Computed values

1. WN (P6_3/mmc): vdW-DF-cx atomic volume 10.1 Å3/atom [experiment: WN (P-6m2): volume = 10.23 Å³/atom (diffraction)]